First-principles data

compound; symmetry; case; method; remark; result; measured
In2GaP3; P3m1; (11-20) surface, 6.1 Å film; HSE06@PBE; -; ionization potential 5.7 eV; -
monoclinic Hf3S4Se2; Cm, #8; 2D sheet, 1 layer; PBE+D3(BJ); -; calculated E_gap 0.8 eV; -
(110)-oriented tetragonal FeCu3 surface; P4/mmm, #123; 5.4 Å film; PBE; -; magnetic moment per atom 0.7 μB/atom; -
W2MoTe2S2Se2; -; 2D sheet; r²SCAN; -; electron affinity χ 3.8 eV; -
monoclinic ordered AlP0.375As0.625; Pm, #6; V_As[0] defect (site 2 of 5), 32-atom cell; PBEsol; doubtful; "net spin magnetic moment per cell 0.447 μB; highest spin moment of any atom 0.028 μB"; -
orthorhombic ordered TiSi0.5Ge0.5; Pmmm, #47; V_Ge[0] defect, 32-atom cell, from the pure elements; PBEsol; -; formation energy 2.3 eV; -
HfZr; R-3m; Sc substituting for Hf, 25% Sc; WC; -; DOS near EF (about ±0.4 eV) 1.514 states/eV per atom; -
SnSiC2; P3m1; Sb substituting for Si (site 1 of 2), 1 in 8; PBE+D3(BJ); doubtful: it includes the strain energy of another functional's geometry; ΔE_sub 2.8 eV; -
cubic Nb3Au; Pm-3n, #223; Cu_Au defect, 1 in 8; AM05; -; DOS near EF (about ±0.4 eV) 1.154 states/eV per atom; -
hexagonal ordered W0.5Mo0.5Se2; P-6m2, #187; Mo_W[0] defect, 24-atom cell; PBE+D3(BJ); -; "calculated largest Eg near the Fermi energy 0.766 eV; calculated HOMO-LUMO energy gap ΔEHL 0.766 eV"; W0.5Mo0.5Se2 (monolayer, P63/mmc): optical gap 1.57 eV (monolayer, 300 K, photoluminescence)
monoclinic Cd3Hg2STe4; Cm, #8; -; PBE+D3; doubtful: it includes the strain energy of another functional's geometry; ΔEf -0.3 eV/atom; -
(100)-oriented orthorhombic PtPdGe2 surface; Pmn2_1, #31; 7.3 Å film; PBE; doubtful: it includes the strain energy of another functional's geometry; surface energy σ 1.2 J/m2; -
(010)-oriented monoclinic sodium hydroxide surface; -; 15.2 Å film; PBE+D4; -; ionization potential 3.9 eV; -
tetragonal nonacobalt octasulfide (Co9S8); I4/mmm, #139; P_S defect (5-fold site), 1 in 16; PBEsol; -; "cell parameter a 6.808 Å; c-axis lattice parameter 9.666 Å; ⟨d⟩ from the doped site to its 5 NNs 2.212 Å; ΔV_atom/V_atom -0.107 %"; -
(101)-oriented tetragonal CsMn2P2 surface; I4/mmm, #139; 3.7 Å film; PBE; -; magnetic moment per atom 1.3 μB/atom; -
orthorhombic potassium stannate (K2SnO3); Pnma, #62; -; PBEsol; -; hole effective mass mh* harmonically averaged over directions 3.370 m₀; -
orthorhombic ordered In0.5Ga0.5Sb; Pmn2_1, #31; -; PBEsol; -; mean atomic volume 31 Å^3/atom; -
triclinic GeSi2; P1, #1; Sb_Ge defect (next to 1 Ge and 3 Si), 1 in 8; PET-OMat-S (machine-learned potential); -; ΔE_sub 0.9 eV; -
(001)-oriented rutile titanium dioxide surface; P4_2/mnm, #136; 4.5 Å film; PBE; -; ionization potential 5.4 eV; ionisation energy 7.36 eV (single crystal, (001) face, photoelectron spectroscopy)
rhombohedral Hf2Zr2C3N; R3m, #160; C_N[0] defect, 32-atom cell; r²SCAN; -; "average nearest-neighbor outward relaxation at the defect site -0.014 Å; maximum host-atom displacement 0.021 Å"; -
(10-10)-oriented trigonal CoAgSb2 surface; P-3m1, #164; 3.5 Å film; SevenNet-0 (machine-learned potential); -; surface energy σ 0.6 J/m2; -
γ-MoC; P-6m2; (11-20) surface, 8.7 Å film; PBE; -; DOS near EF (about ±0.2 eV) 0.467 states/eV per atom; -
(100)-oriented orthorhombic TiW surface; Cmmm, #65; 6.3 Å film; PBEsol; -; surface energy σ 3.0 J/m2; -
δ′-niobium nitride; -; Ta_Nb defect, 1 in 18; AM05; -; DOS near EF (about ±0.4 eV) 0.214 states/eV per atom; -